LuAgS2 [I41md]
functional: PBEsol
V/N: 20 Å³/atom

LaAgBiF [P4/nmm]
functional: PET-MAD-S 1.6 (machine-learned potential)
remark: without LO-TO splitting
ω_max(Γ): 233 cm-1

C6Cl2N4S2 [P2_1/c], under 6 GPa
functional: r²SCAN+D3(BJ)
conduction-band effective mass: 1.20 m0

cobalt digermanide [P4_2/mnm], (001) in-plane biaxial strain of +2%
functional: r²SCAN
V/N: 17 Å³/atom

Sr3CoPtO6 [R-3c]
functional: PET-OMat-S (machine-learned potential)
bulk modulus B_0: 110 GPa

MgAl2PbO6 [P-3m1]
functional: r²SCAN+D3(BJ)
calculated density: 5.596 g cm⁻³
⟨d_NN⟩: 1.915 angstrom
unit-cell edge length a: 3.146 angstrom
mean distance between the lead site and the 6 closest atoms: 2.156 angstrom

Zn3MgS4 [Cmmm]
functional: PBEsol
power reflection coefficient at 589 nm: 29.11 %
real part of the complex refractive index at 589 nm: 3.342
imaginary part of the refractive index at 589 nm: 0.061
real part of the complex refractive index at 193 nm: 1.808
imaginary part of the refractive index at 193 nm: 2.273

NiRuAl3 [Cmcm]
functional: HSE06
remark: doubtful: it includes the strain energy of another functional's geometry
enthalpy of formation: -0.7 eV per atom

SRO [P6_3mc], under 15 GPa
functional: vdW-DF2
V/N: 13 Å³/atom
expt.: SrRuO3 (Pnma) at ambient pressure: volume 12.08 Å³/atom (diffraction)

V4Ni3Co [P4/mmm]
functional: PBEsol
calculated density: 7.830 g cm⁻³
⟨d_NN⟩: 2.474 angstrom
unit-cell edge length a: 3.058 angstrom
length of lattice vector c: 9.949 angstrom
average first-shell bond length around the Ni site: 2.620 angstrom

SnCdSeTe [P6_3mc], at the lattice parameters of SnZnSeTe
functional: AK13
calculated band-gap energy: 1.0 eV

Hf3Zr2VN6 [P3m1], -1% biaxial strain in the (0001) plane
functional: r²SCAN+D3(BJ)
D(E) averaged from about 0.4 eV below to about 0.4 eV above E_F: 0.378 states/eV per atom
E(ε) − E(0): 4.060 meV/atom
average of the two in-plane principal stresses (tension taken as positive): -6.111 GPa

aluminum monoselenide [Pnnm]
functional: PBEsol
strong-absorption onset (α = 10 μm⁻¹): 2.376 eV
power reflection coefficient at 589 nm: 28.72 %
real part of the complex refractive index at 589 nm: 3.303
imaginary part of the refractive index at 589 nm: 0.144
real part of the complex refractive index at 193 nm: 1.643
imaginary part of the refractive index at 193 nm: 2.060

CdZrO3 [R-3], on the lattice of NiZrO3
functional: HSE12s
calculated smallest valence-to-conduction band gap at the same k-point: 6.048 eV

Zn8Ge [I4/mmm]
functional: PET-MAD-S 1.6 (machine-learned potential)
V/N: 15 Å³/atom

YbOCl [R-3m], -2% uniaxial strain along [11-20]
functional: rev-vdW-DF2
conduction-band effective mass: 1.25 m0